Task: estimate the r2SCAN result for Cs₂AgInCl₆ double perovskite (Fm3̄m).
Answer: a 10.521 Å
In experiments on Cs2AgInCl6 (Fm-3m), a = 10.469 Å (213 K, diffraction).

Task: estimate the r2SCAN result for thenardite-type Cd₂SiO₄.
Answer: ΔE_f -2.07 eV atom⁻¹

Task: estimate the rev-vdW-DF2 result for Ba₅Nb₄O₁₅ (barium niobium oxide) (P3̄m1).
Answer: ΔE_f -3.14 eV atom⁻¹

Task: estimate the r2SCAN result for MnV₂O₄ (manganese vanadium oxide) (Fd3̄m).
Answer: a 8.473 Å
Experiment gives it a = 8.519 Å (spinel).

Task: estimate the HSE06 result for η-AuSn₄ (Ccce).
Answer: volume per atom 25.3 A^3/atom
Experiment gives AuSn4 (Aea2) a volume of 24.84 Å³/atom (diffraction).

Q: What does G0W0 from r²SCAN give for olivine Tm₂ZnS₄ (on the r2SCAN structure) (remark: 4f levels left out)?
A: The computed band-gap energy is 4.06 eV.
As measured, Tm2ZnS4 (Pnma) has a band gap of 3.6 eV (olivine type).

Q: What does r²SCAN+rVV10 give for Pt (Fm-3m)?
A: The elastic stiffness constant C33 is 348 GPa, the elastic stiffness constant C44 is 61.6 GPa and the elastic stiffness constant C66 is 61.6 GPa.
Measurements on it find a C44 of 77 GPa (extrapolated to 0 K).

Q: What does HSE06 give for HoRh (Pm-3m)?
A: The volume per atom is 19.4 A^3/atom.
In the lab, it shows a volume of 19.26 Å³/atom (diffraction).

Q: What does r²SCANh give for the Hf-Au compound Hf₂Au (I4/mmm)?
A: The volume per atom is 20.3 A^3/atom.
Measurements on Hf2Au (I4/mmm) find a volume of 20.19 Å³/atom (diffraction).

Task: estimate the r²SCAN0 result for ordered Ba₀.₆Sr₀.₄TiO₃ (C2/m).
Answer: computed band-gap energy 4.36 eV
When Ba0.6Sr0.4TiO3 (alloy, Pm-3m) is measured, the optical gap is 3.1 eV (ceramic, UV-vis absorption).

Task: estimate the r²SCAN+D3 result for 312 MAX phase Ti₃GeC₂ (remark: the same as without the splitting, since it is a metal in r²SCAN+D3).
Answer: top Γ-point phonon frequency ν_max with the long-range dipole-dipole (LO-TO) correction 687 1/cm

Task: estimate the AM05 result for Ta4AlC3 (P63/mmc).
Answer: elastic stiffness constant C33 439 GPa, elastic stiffness constant C44 155 GPa and elastic stiffness constant C66 171 GPa

Q: What does r²SCAN+D4 give for dolomite CaMg(CO₃)₂ (R3̄)?
A: The ΔE_f is -2.37 eV atom⁻¹.
Experimentally, it has a formation enthalpy of -2324.5 kJ/mol (dolomite, 298 K).

Q: What does r²SCAN+D3 give for rock-salt LaSb (Fm-3m)?
A: The a is 6.527 Å.
As measured, it has a = 6.48 Å (NaCl type (B1)).

Q: What does PBE+D3 give for rock salt EuO?
A: The rigidity modulus μ of the isotropic aggregate is 67.2 GPa, the tensile modulus (isotropic) is 166 GPa, the ν_iso is 0.234, the elastic stiffness constant C11 is 222 GPa, the elastic stiffness constant C12 is 45.0 GPa and the elastic stiffness constant C13 is 45.0 GPa.
When it is measured, the C11 is 192 GPa (78 K) and the C12 is 42.5 GPa (single crystal, 78 K, ultrasonic velocities).

Task: estimate the r²SCAN+rVV10 result for Ag₂VI₃O₁₁ (Pbca).
Answer: a 7.051 Å, lattice parameter b 34.616 Å and cell length c 7.718 Å